First-principles data

Calculations on Al2GaIn3N6 [P31m] with PET-OMat-S (machine-learned potential) yield a polycrystalline longitudinal sound velocity of 6.610 km s⁻¹, a transverse acoustic velocity v_T in polycrystalline form of 3.713 km s⁻¹ and a Debye temperature (elastic) of 517.0 K.
With MACE-MPA-0 (machine-learned potential), we obtain for Ag4OS [P-43m] a polycrystalline longitudinal sound velocity of 3.221 km s⁻¹, a transverse acoustic velocity v_T in polycrystalline form of 0.939 km s⁻¹ and a Debye temperature (elastic) of 112.9 K.
Calculations on β-AlNi with MEAM (force field) yield a polycrystalline longitudinal sound velocity of 6.537 km s⁻¹, a transverse acoustic velocity v_T in polycrystalline form of 3.480 km s⁻¹ and a Debye temperature (elastic) of 507.0 K.
Calculations on CsNbO3 [Pm-3m] with r²SCAN yield a polycrystalline longitudinal sound velocity of 7.297 km s⁻¹, a transverse acoustic velocity v_T in polycrystalline form of 4.347 km s⁻¹ and a Debye temperature (elastic) of 594.2 K.
Calculations on Be2Cd3Te6Zn [P1] with PBEsol yield a polycrystalline longitudinal sound velocity of 3.638 km s⁻¹, a transverse acoustic velocity v_T in polycrystalline form of 1.922 km s⁻¹ and a Debye temperature (elastic) of 209.2 K.
With r²SCAN, we obtain for zincblende GeSi [F-43m] a polycrystalline longitudinal sound velocity of 6.572 km s⁻¹, a transverse acoustic velocity v_T in polycrystalline form of 4.035 km s⁻¹ and a Debye temperature (elastic) of 478.1 K.
With MACE-MPA-0 (machine-learned potential), we obtain for simple cubic Se a polycrystalline longitudinal sound velocity of 3.948 km s⁻¹, a transverse acoustic velocity v_T in polycrystalline form of 1.603 km s⁻¹ and a Debye temperature (elastic) of 188.7 K. As measured, Se (amorphous) has a longitudinal speed of sound of 1.84 km/s (290 K) and a transverse speed of sound of 0.96 km/s (290 K). As measured, Se (hexagonal, P3121) has a Debye temperature of 150 K (low-temperature value).
Calculations on Pd with SevenNet-l3i5 (machine-learned potential) yield a polycrystalline longitudinal sound velocity of 4.554 km s⁻¹, a transverse acoustic velocity v_T in polycrystalline form of 2.156 km s⁻¹ and a Debye temperature (elastic) of 289.9 K. Measurements on it find a longitudinal speed of sound of 4540 m/s (fcc, 293 K), a transverse speed of sound of 1.958 km/s (298 K, quasi-isotropic) and a Debye temperature of 274 K (low-temperature value).
Calculations on CdO [Fm-3m] with PBE yield a polycrystalline longitudinal sound velocity of 4.887 km s⁻¹, a transverse acoustic velocity v_T in polycrystalline form of 2.398 km s⁻¹ and a Debye temperature (elastic) of 335.3 K. Experimentally, CdO (Fm-3m) has a Debye temperature of 450 K.
With MACE-MPA-0+D3(BJ) (machine-learned potential), we obtain for Al3As2In3P3Sb [Cm] a polycrystalline longitudinal sound velocity of 5.066 km s⁻¹, a transverse acoustic velocity v_T in polycrystalline form of 2.599 km s⁻¹ and a Debye temperature (elastic) of 296.2 K.
With PET-OMat-S (machine-learned potential), we obtain for Br3CdRb [Pm-3m] a polycrystalline longitudinal sound velocity of 3.041 km s⁻¹, a transverse acoustic velocity v_T in polycrystalline form of 1.563 km s⁻¹ and a Debye temperature (elastic) of 159.6 K.
With PET-OMat-S (machine-learned potential), we obtain for Al4NP3 [P-43m] a polycrystalline longitudinal sound velocity of 8.260 km s⁻¹, a transverse acoustic velocity v_T in polycrystalline form of 4.656 km s⁻¹ and a Debye temperature (elastic) of 591.3 K.
Calculations on NaCl-type HNa with PBEsol yield a polycrystalline longitudinal sound velocity of 5.951 km s⁻¹, a transverse acoustic velocity v_T in polycrystalline form of 3.753 km s⁻¹ and a Debye temperature (elastic) of 513.3 K.
Calculations on Al3GaN2P2 [Pm] with MACE-MPA-0 (machine-learned potential) yield a polycrystalline longitudinal sound velocity of 7.168 km s⁻¹, a transverse acoustic velocity v_T in polycrystalline form of 3.845 km s⁻¹ and a Debye temperature (elastic) of 516.0 K.
Calculations on BaF8Sr3 [Pm-3m] with PBEsol yield a polycrystalline longitudinal sound velocity of 4.979 km s⁻¹, a transverse acoustic velocity v_T in polycrystalline form of 2.643 km s⁻¹ and a Debye temperature (elastic) of 343.5 K.
With rigid-ion Morse (force field), we obtain for pyrite-type O2Sn a polycrystalline longitudinal sound velocity of 7.319 km s⁻¹, a transverse acoustic velocity v_T in polycrystalline form of 4.148 km s⁻¹ and a Debye temperature (elastic) of 615.4 K. Measurements on O2Sn (P42/mnm) find a transverse speed of sound of 3.75 km/s (polycrystal, ultrasonic). Measurements on O2Sn (cassiterite, P42/mnm) find a longitudinal speed of sound of 6.95 km/s (mean value for mineral). Measurements on O2Sn (rutile, P42/mnm) find a Debye temperature of 563 K.